DFT results

[Boltzmann equation in PET-MAD, on a structure that the potential relaxed and DFT didn't] Mg3MoN4 (Pmn21), temperature: 300, grain: 20: relative weight of the Wigner coherence term in κ_lat at room temperature (BTE with an ML interatomic potential) = 0.80 %, fractional four-phonon scattering rate Γ_4/Γ_tot of heat-carrying phonons at room temperature from the Boltzmann transport equation (BTE) using an ML interatomic potential = 3.1 %, Λ_50 at room temperature (phonon BTE, MLIP) = 145.8 nm, 300 K lattice thermal conductivity (LTC) along a from the Peierls–Boltzmann equation using a machine-learned potential = 40.19 W m-1 K-1, MLIP-BTE κ_l ∥ b at room temperature = 30.51 W m-1 K-1, κ_ph ∥ c (300 K, BTE, ML potential) = 39.24 W m-1 K-1
[Boltzmann equation in PET-MAD, on a structure that the potential relaxed and DFT didn't] LaCuOS (P4/nmm, #129), temperature: 300: relative weight of the Wigner coherence term in κ_lat at room temperature (BTE with an ML interatomic potential) = 4.84 %, fractional four-phonon scattering rate Γ_4/Γ_tot of heat-carrying phonons at room temperature from the Boltzmann transport equation (BTE) using an ML interatomic potential = 13.9 %, Λ_50 at room temperature (phonon BTE, MLIP) = 6.2 nm, 300 K lattice thermal conductivity (LTC) along a from the Peierls–Boltzmann equation using a machine-learned potential = 4.71 W m-1 K-1, MLIP-BTE κ_l ∥ b at room temperature = 4.71 W m-1 K-1, κ_ph ∥ c (300 K, BTE, ML potential) = 1.11 W m-1 K-1
[Boltzmann equation in PET-MAD, on a structure that the potential relaxed and DFT didn't] MgO (Fm-3m), temperature: 300: relative weight of the Wigner coherence term in κ_lat at room temperature (BTE with an ML interatomic potential) = 0.46 %, fractional four-phonon scattering rate Γ_4/Γ_tot of heat-carrying phonons at room temperature from the Boltzmann transport equation (BTE) using an ML interatomic potential = 10.2 %, Λ_50 at room temperature (phonon BTE, MLIP) = 34.3 nm, 300 K lattice thermal conductivity (LTC) along a from the Peierls–Boltzmann equation using a machine-learned potential = 53.96 W m-1 K-1, MLIP-BTE κ_l ∥ b at room temperature = 53.96 W m-1 K-1, κ_ph ∥ c (300 K, BTE, ML potential) = 53.96 W m-1 K-1; vs measured: thermal conductivity 40 W/(m K) (298 K), thermal conductivity 37.7 W/(m K) (cubic, 311 K)
[Boltzmann equation in PET-MAD, on a structure that the potential relaxed and DFT didn't] Sr2Si5N8 (Pmn2_1, #31), temperature: 300: relative weight of the Wigner coherence term in κ_lat at room temperature (BTE with an ML interatomic potential) = 15.81 %, fractional four-phonon scattering rate Γ_4/Γ_tot of heat-carrying phonons at room temperature from the Boltzmann transport equation (BTE) using an ML interatomic potential = 8.9 %, Λ_50 at room temperature (phonon BTE, MLIP) = 4.4 nm, 300 K lattice thermal conductivity (LTC) along a from the Peierls–Boltzmann equation using a machine-learned potential = 4.73 W m-1 K-1, MLIP-BTE κ_l ∥ b at room temperature = 3.52 W m-1 K-1, κ_ph ∥ c (300 K, BTE, ML potential) = 3.57 W m-1 K-1
[Boltzmann equation in PET-MAD, on a structure that the potential relaxed and DFT didn't] Cd4Ge2O7(O3) (Imm2, #44), temperature: 300: relative weight of the Wigner coherence term in κ_lat at room temperature (BTE with an ML interatomic potential) = 25.64 %, fractional four-phonon scattering rate Γ_4/Γ_tot of heat-carrying phonons at room temperature from the Boltzmann transport equation (BTE) using an ML interatomic potential = 29.7 %, Λ_50 at room temperature (phonon BTE, MLIP) = 19.1 nm, 300 K lattice thermal conductivity (LTC) along a from the Peierls–Boltzmann equation using a machine-learned potential = 1.11 W m-1 K-1, MLIP-BTE κ_l ∥ b at room temperature = 0.84 W m-1 K-1, κ_ph ∥ c (300 K, BTE, ML potential) = 1.16 W m-1 K-1
[Boltzmann equation in PET-MAD, on a structure that the potential relaxed and DFT didn't] MgGaZrP3O12 (R3c), temperature: 300: relative weight of the Wigner coherence term in κ_lat at room temperature (BTE with an ML interatomic potential) = 44.56 %, fractional four-phonon scattering rate Γ_4/Γ_tot of heat-carrying phonons at room temperature from the Boltzmann transport equation (BTE) using an ML interatomic potential = 12.7 %, Λ_50 at room temperature (phonon BTE, MLIP) = 4.8 nm, 300 K lattice thermal conductivity (LTC) along a from the Peierls–Boltzmann equation using a machine-learned potential = 1.54 W m-1 K-1, MLIP-BTE κ_l ∥ b at room temperature = 1.54 W m-1 K-1, κ_ph ∥ c (300 K, BTE, ML potential) = 1.45 W m-1 K-1
[Boltzmann equation in PET-MAD, on a structure that the potential relaxed and DFT didn't] GaAsO4 (I41md), temperature: 300: relative weight of the Wigner coherence term in κ_lat at room temperature (BTE with an ML interatomic potential) = 4.05 %, fractional four-phonon scattering rate Γ_4/Γ_tot of heat-carrying phonons at room temperature from the Boltzmann transport equation (BTE) using an ML interatomic potential = 5.6 %, Λ_50 at room temperature (phonon BTE, MLIP) = 35.8 nm, 300 K lattice thermal conductivity (LTC) along a from the Peierls–Boltzmann equation using a machine-learned potential = 12.10 W m-1 K-1, MLIP-BTE κ_l ∥ b at room temperature = 12.10 W m-1 K-1, κ_ph ∥ c (300 K, BTE, ML potential) = 21.38 W m-1 K-1
[Boltzmann equation in PET-MAD, on a structure that the potential relaxed and DFT didn't] InGeTe3 (P-31m, #162), temperature: 300: relative weight of the Wigner coherence term in κ_lat at room temperature (BTE with an ML interatomic potential) = 5.64 %, fractional four-phonon scattering rate Γ_4/Γ_tot of heat-carrying phonons at room temperature from the Boltzmann transport equation (BTE) using an ML interatomic potential = 7.1 %, Λ_50 at room temperature (phonon BTE, MLIP) = 33.2 nm, 300 K lattice thermal conductivity (LTC) along a from the Peierls–Boltzmann equation using a machine-learned potential = 2.14 W m-1 K-1, MLIP-BTE κ_l ∥ b at room temperature = 2.14 W m-1 K-1, κ_ph ∥ c (300 K, BTE, ML potential) = 0.64 W m-1 K-1; vs measured: InGeTe3 (R-3): thermal conductivity 0.78 W/(m K) (polycrystal, 295 K, laser flash with Dulong-Petit heat capacity)